{"compound": "trigonal YScN2", "space_group": "P3m1", "method": "DFT (LDA)", "electron band mass [m_0]": 0.69}
{"compound": "tetragonal InGa2AlAs4", "space_group": "P-4m2", "method": "PBE+D3", "electron band mass [m_0]": 0.03}
{"compound": "zinc blende ZnS", "system": "+1.5% (001) biaxial strain", "method": "TPSS", "electron band mass [m_0]": 0.18, "measured": "unstrained ZnS (zincblende, F-43m): electron mass = 0.34 m_e (average mass at zone centre)"}
{"compound": "CdTe (cadmium telluride)", "method": "DFT-PBEsol", "electron band mass [m_0]": 0.05, "measured": "electron mass = 0.096 m_e"}
{"compound": "cubic Li4Cl3F", "space_group": "Pm-3m", "method": "DFT-PBEsol", "electron band mass [m_0]": 0.50}
{"compound": "rock salt barium telluride", "space_group": "Fm-3m", "method": "DFT-PBEsol", "electron band mass [m_0]": 0.34}
{"compound": "tetragonal GaAl2BN4", "space_group": "I-42m", "system": "+1.6% biaxial strain in (100), no Poisson relaxation", "method": "revTPSS", "electron band mass [m_0]": 0.41}
{"compound": "wurtzite AlN", "space_group": "P63mc", "method": "DFT-r2SCAN", "electron band mass [m_0]": 0.29}
{"compound": "tetragonal Al3P2Sb", "space_group": "I-4m2", "system": "+1.6% (001) biaxial strain", "method": "RPBE", "electron band mass [m_0]": 0.37}
{"compound": "wurtzite MgSe", "space_group": "P63mc", "system": "+1% biaxial strain in the (0001) plane", "method": "GLLB-SC", "electron band mass [m_0]": 0.24}
{"compound": "rhombohedral RbInSe2 (rubidium indium diselenide)", "space_group": "R-3m", "method": "mBJ", "remark": "doubtful", "electron band mass [m_0]": 0.45}
{"compound": "wolframite-type scandium tantalate", "method": "DFT-PBEsol", "remark": "doubtful", "electron band mass [m_0]": 1.76}
{"compound": "otavite (CdCO3)", "space_group": "R-3c", "method": "DFT-PBEsol", "electron band mass [m_0]": 0.58}
{"compound": "wurtzite beryllium telluride", "method": "PBE+D3(BJ)", "remark": "doubtful", "electron band mass [m_0]": 0.35}
{"compound": "chalcopyrite LiGaTe2", "space_group": "I-42d", "system": "at 2 GPa", "method": "DFT (LDA)", "electron band mass [m_0]": 0.42}
{"compound": "spinel magnesium orthogermanate", "system": "+1.5% (001) biaxial strain", "method": "DFT-PBEsol", "electron band mass [m_0]": 0.31}
{"compound": "monoclinic LaYCu2O4", "space_group": "P2/m", "method": "DFT (LDA)", "electron band mass [m_0]": 0.63}
{"compound": "tetragonal Ca2ZnN2", "space_group": "I4/mmm", "system": "+1.6% biaxial strain in (001), no Poisson relaxation", "method": "DFT-PBE", "remark": "doubtful", "electron band mass [m_0]": 1.30}
{"compound": "cubic BAs", "space_group": "F-43m", "system": "-1.5% biaxial strain in the (001) plane", "method": "SCAN", "electron band mass [m_0]": 0.29}
{"compound": "wurtzite beryllia", "space_group": "P63mc", "method": "WC", "electron band mass [m_0]": 0.54}
{"compound": "BN", "space_group": "F-43m", "system": "+1% biaxial strain in the (110) plane", "method": "GFN1-xTB (tight binding)", "electron band mass [m_0]": 0.91}
{"compound": "cubic MgZn3O4", "space_group": "P-43m", "method": "PBE+D3(BJ)", "electron band mass [m_0]": 0.21}
{"compound": "tetragonal Li2CN2 (lithium carbodiimide)", "space_group": "I4/mmm", "system": "+3% biaxial strain in (001), no Poisson relaxation", "method": "DFT (LDA)", "electron band mass [m_0]": 0.73}
{"compound": "KAg3Cl4", "space_group": "Pm-3m", "method": "DFT-PBE", "electron band mass [m_0]": 0.29}